DFT results

* In7AlAs8 (F-43m): DFT (LDA) cell volume per atom 26.8 Å³/atom
* PbHfO3 (lead hafnate) (R3m, no. 160): DFT (LDA) cell volume per atom 13.6 Å³/atom [lab value: PbHfO3 (Pbam): volume 13.97 Å³/atom (diffraction)]
* YCd2SbO6 (R3, no. 146): DFT-PBEsol elastic Debye temperature θD 439.5 K
* half-Heusler ScAuSn (F-43m), at 8 GPa: DFT-HSE06 computed Eg^dir 1.931 eV
* NaGaSe2 (P-3m1, no. 164), fixed NaAlSe2 cell: DFT-r2SCAN computed band-gap energy 1.17 eV
* LaGaSe2 (Pmc21): PET-OMat-S (machine-learned potential) ΔEf -1.40 eV atom⁻¹
* V4WRu (Cmmm, no. 65), -3% biaxial strain parallel to (001): DFT-r2SCAN cell volume per atom 13.1 Å³/atom
* TiAuGa (F-43m, no. 216): DFT-PBEsol softest optical mode frequency at q = 0 (negative if unstable) 181.8 cm-1, ne − no 0.000
* FeGe (iron germanide) (Pm-3m, no. 221): DFT-PBEsol (remark: doubtful) electronic DOS in a window of about ±0.4 eV centered on the Fermi energy 0.607 states/eV per atom
* Lu2NbBiO8 (C2, no. 5): DFT-r2SCAN (remark: without LO-TO splitting) highest Γ-point phonon frequency 778 cm-1
* ordered CuSn0.5Si0.5O3 (Pmm2, no. 25), applied [100]–[010] shear of +0.75%: DFT-HSE06 (remark: not the ground state) softest optical mode frequency at q = 0 (negative if unstable) 22.60 cm-1
* ZnAl2HfN4 (I-42m, no. 121): vdW-DF2 softest optical mode frequency at q = 0 (negative if unstable) 160.0 cm-1
* Ta8MnMo (P-1), at 5 GPa: DFT-HSE06 cell volume per atom 16.7 Å³/atom
* ordered CsAl0.5Ga0.5F4 (I4/mmm, no. 139): r2SCAN+D4 one-third of the trace of the high-frequency dielectric tensor 2.225, n∞ (orientational average) 1.492, ne − no -0.017
* PbAt2 (P6_3mc, no. 186): CAM-B3LYP computed Eg^dir 4.532 eV
* ordered Cs0.5Li0.5H2N (Pm, no. 6): DFT-PBEsol hole conductivity effective mass (directional harmonic mean) 1.198 m₀
* ScZrAl4 (F-43m, no. 216): DFT-PBEsol cell volume per atom 17.5 Å³/atom
* ordered K0.5Na0.5ZnP (P4mm, no. 99): DFT-PBEsol (remark: without LO-TO splitting) highest Γ-point phonon frequency 290 cm-1
* CaLaCoGa (F-43m): HSEsol (remark: not the ground state) softest optical mode frequency at q = 0 (negative if unstable) 87.42 cm-1
* ordered W0.75Mo0.25Ta2 (Immm, no. 71), pressurized to 4 GPa: r2SCAN+SOC computed band-gap energy 0.00 eV
* Rb2Te5 (C2/m, no. 12): DFT-r2SCAN softest optical mode frequency at q = 0 (negative if unstable) 42.83 cm-1, orientation-averaged phonon thermal conductivity at 300 K 0.596 W/m·K, directionally averaged lattice thermal conductivity at 300 K without isotope scattering 0.600 W/m·K
* Ba5N2S2 (C2/m): SevenNet-0+D3(BJ) (machine-learned potential) cell volume per atom 30.4 Å³/atom
* AgInSe2 (silver indium selenide) (R-3m, no. 166): DFT-HSE06 cell volume per atom 22.7 Å³/atom [lab value: AgInSe2 (I-42d): volume 27.00 Å³/atom (diffraction)]
* TaVGe (P-62m, no. 189): MACE-MPA-0 (machine-learned potential) ΔEf -0.37 eV atom⁻¹
* Nb4S3Se5 (P3m1): r2SCAN+D3(BJ) softest optical mode frequency at q = 0 (negative if unstable) 12.50 cm-1
* BaScP (P4/nmm, no. 129): r2SCAN+SOC electronic DOS in a window of about ±0.4 eV centered on the Fermi energy 0.865 states/eV per atom
* Pb2Si (I-4m2, no. 119): DFT-r2SCAN cell volume per atom 33.7 Å³/atom
* CaMg2Ga2N4 (Cm, no. 8): evGW@r2SCAN computed band-gap energy 3.24 eV
* SrLiSb (P-6m2, no. 187): evGW0@r2SCAN computed band-gap energy 1.19 eV
* Sr2Al2O5 (C2/m): DFT-r2SCAN (remark: without LO-TO splitting) highest Γ-point phonon frequency 755 cm-1
* ordered Mg0.75Cd0.25Te0.25S0.75 (R3m, no. 160): vdW-DF3-opt2 ΔEf -1.17 eV atom⁻¹
* Ca2IrB (R3m, no. 160): rev-vdW-DF2 electronic DOS in a window of about ±0.2 eV centered on the Fermi energy 0.581 states/eV per atom